rock-salt ScN in Fm-3m, +1.5% uniaxial strain along [111] by SOGGA (remark: without LO-TO splitting) => highest Γ-point phonon frequency 309 cm^-1; vs expt.: ScN (Fm-3m): highest zone-centre phonon = 340.7 cm⁻¹ (film, spectroscopic ellipsometry)
RbKSe in P42/mmc by r²SCAN (remark: without LO-TO splitting) => highest Γ-point phonon frequency 131 cm^-1
Ba2Sc2P2O in I4/mmm by r²SCAN (remark: without LO-TO splitting) => highest Γ-point phonon frequency 502 cm^-1
AuBaCu in P-6m2 by GGA-PBEsol (remark: without LO-TO splitting) => highest Γ-point phonon frequency 149 cm^-1
Br2Cl3INa2S in Fmm2 by r²SCAN (remark: without LO-TO splitting) => highest Γ-point phonon frequency 325 cm^-1
InNi2Zn in P6_3/mmc by SevenNet-0 (machine-learned potential) (remark: without LO-TO splitting) => highest Γ-point phonon frequency 206 cm^-1
CaMgPH in R-3m, +2% biaxial strain in the (11-20) plane by HSE (remark: without LO-TO splitting) => highest Γ-point phonon frequency 1148 cm^-1
Cd2GaLiS4 in I-42m by PET-OMat-S (machine-learned potential) (remark: without LO-TO splitting) => highest Γ-point phonon frequency 323 cm^-1
Bi2HfO6Sr in R3, at p = 9 GPa by SevenNet-l3i5 (machine-learned potential) (remark: without LO-TO splitting) => highest Γ-point phonon frequency 649 cm^-1
AuLaPbSeTe2 in Cmcm by PET-OMAD-S (machine-learned potential) (remark: without LO-TO splitting) => highest Γ-point phonon frequency 157 cm^-1
NbO9Sn2Sr3 in P-3m1, cell parameters taken from Ba3NbSn2O9 by MACE-MPA-0 (machine-learned potential) (remark: without LO-TO splitting) => highest Γ-point phonon frequency 525 cm^-1
Ca6HfS6Se2 in Fm-3m by rev-vdW-DF2 (remark: without LO-TO splitting) => highest Γ-point phonon frequency 301 cm^-1